According to DD-RSH-CAM, a substitutional Au impurity at the B site in copper(I) tetracyanoborate (P-43m, No. 215) (1 in 4) has a calculated maximum gap around the Fermi energy of 5.344 eV and a calculated electronic gap between occupied and empty levels of 5.344 eV.
As measured, Ag2S (α) has a band gap of 1.0 eV (approximate). At the TASK level, Ag2S (Cmcm) shows a calculated maximum gap around the Fermi energy of 1.882 eV and a calculated electronic gap between occupied and empty levels of 1.882 eV.
At the r²SCANh level, a substitutional Sb impurity at the Se site (site 1 of 2) in Li<sub>2</sub>BaSiSSe<sub>3</sub> (Cm, No. 8) (1 in 12) shows a calculated maximum gap around the Fermi energy of 1.210 eV, a calculated electronic gap between occupied and empty levels of 1.010 eV, a total magnetization of the cell of 1 Bohr magnetons and a highest spin magnetic moment among all atomic sites of 0.278 Bohr magnetons.
At the hybrid DFT (HSE06) level, P substituting for O (3-fold site) in BaNiSe2O8 (R-3) (1 in 32) (remark: doubtful: the cell isn't fully relaxed) shows a calculated maximum gap around the Fermi energy of 2.368 eV, a calculated electronic gap between occupied and empty levels of 2.368 eV, a total magnetization of the cell of 7 Bohr magnetons and a highest spin magnetic moment among all atomic sites of 1.774 Bohr magnetons.
At the GW (G0W0@r²SCAN) level, a neutral native Cr interstitial in rubidium scandium chromium oxide (RbScCr<sub>2</sub>O<sub>8</sub>) (C2/m, No. 12) (36-atom cell) (remark: doubtful) shows a calculated maximum gap around the Fermi energy of 1.863 eV.
At the DD-RSH-CAM level, S substituting for O (5-fold site) in Fr2TlTaO4 (Imm2) (3.12% S) shows a calculated maximum gap around the Fermi energy of 5.853 eV and a calculated electronic gap between occupied and empty levels of 5.853 eV.
Experiment gives undoped PbS0.5Se0.5 (alloy, Fm-3m) a band gap of 0.33 eV (300 K). According to hybrid DFT (HSE06), a neutral S vacancy (site 2 of 3) in Pb2SSe (Cm) (36-atom cell) has a calculated maximum gap around the Fermi energy of 0.466 eV and a calculated electronic gap between occupied and empty levels of 0.466 eV.
At the hybrid DFT (HSE06) level, a neutral Cs vacancy in cesium lithium iodide (CsLiI<sub>2</sub>) (Immm, No. 71) (32-atom cell) (remark: doubtful: the moment doesn't fit the electron count, so bands are partly filled on this k-mesh) shows a calculated maximum gap around the Fermi energy of 4.425 eV, a calculated electronic gap between occupied and empty levels of 0.000 eV, a total magnetization of the cell of 0.628 Bohr magnetons and a highest spin magnetic moment among all atomic sites of 0.008 Bohr magnetons.